crystal  space group  functional  formation energy per atom [eV atom⁻¹]  experiment
Bi2MnO4  P21  r2SCAN+rVV10  -1.43  -
YZrPS2  Fddd  r2SCAN meta-GGA  -1.79  -
LaNb3O6  Cm  r2SCAN meta-GGA  -2.97  -
scandium nickel boride (Sc2NiB6)  P4/mbm  GGA-PBE  -0.61  -
Gd-Co-Ni-Rh compound Gd2Co6Ni9Rh2  R-3m  GGA-PBE  -0.15  -
calcium ferrite-type MgAl2O4  Pnma  r2SCAN meta-GGA  -3.17  MgAl2O4 (spinel, Fd-3m): formation enthalpy -549.5 kcal/mol (298.15 K, activity-corrected Al-Mg melt equilibrium)
rhombohedral YOCl  -  r2SCAN meta-GGA  -3.44  YOCl (P4/nmm): formation enthalpy -1005 kJ/mol (powder, 298 K, solution calorimetry in 4 N HCl)
lanthanum rhodium boride (LaRh4B4)  P4_2/n  r2SCAN meta-GGA  -0.65  -
sodium manganese telluride (NaMnTe2)  I2_12_12_1  r2SCAN meta-GGA  -0.62  -
sodium calcium antimonide (NaCaSb)  Pnma  GGA-PBE  -0.79  -
sodium manganese iridium oxide (Na2MnIrO6)  P2_1/c  r2SCAN meta-GGA  -1.46  -
Lu-Pa-Pt compound LuPaPt2  P2_1/m  r2SCAN meta-GGA  -1.21  -
iron palladium boride (Fe3PdB2)  Fmm2  r2SCAN meta-GGA  -0.11  -
Sm2NbN3  P-3m1  GGA-PBE  -1.27  -
Ca2NF  R-3m  r2SCAN meta-GGA  -2.26  -
sodium copper telluride (NaCuTe)  P4/nmm  HSE06 hybrid DFT  -0.66  -
Na4Fe5O10  P-1  r2SCAN+U  -1.71  -
sodium lithium manganese arsenide (NaLiMn3As3)  R3m  r2SCAN meta-GGA  -0.56  -
lanthanum silver arsenide (LaAgAs2)  Pnma  r2SCAN meta-GGA  -0.96  -
scandium vanadium tungsten oxide (ScVWO7)  P31c  r2SCAN meta-GGA  -2.77  -
rubidium silver tantalum oxide (RbAgTa2O6)  Fm-3m  r2SCAN meta-GGA  -2.52  -
yttrium telluride (Y2Te3)  Pnma  r2SCAN+rVV10  -1.66  -
cesium cadmium technetium chloride (Cs2CdTcCl6)  Fm-3m  r2SCAN meta-GGA  -1.54  -
potassium cobalt hydride (K2CoH7)  P6_3mc  r2SCAN meta-GGA  -0.22  -
iron cobalt nickel germanide (FeCoNiGe)  F-43m  r2SCAN meta-GGA  -0.12  -
radium silver mercury antimonide (RaAg2HgSb2)  P2_1/m  r2SCAN+rVV10  -0.40  -
Ta-W-Al compound Ta2W8Al5  Cmmm  GGA-PBE  -0.08  -
CoCr5O9  P-1  r2SCAN+U  -2.17  -
magnesium manganese vanadium sulfide (Mg3Mn3V2S8)  P-3m1  r2SCAN meta-GGA  -1.32  -
PuO2(OH)2·H2O  P1  r2SCAN+rVV10  -1.68  -
sodium tantalum hydride (NaTaH6)  P4/nbm  GGA-PBE  -0.07  -
GaSiBr3  P2_1/m  r2SCAN meta-GGA  -0.70  -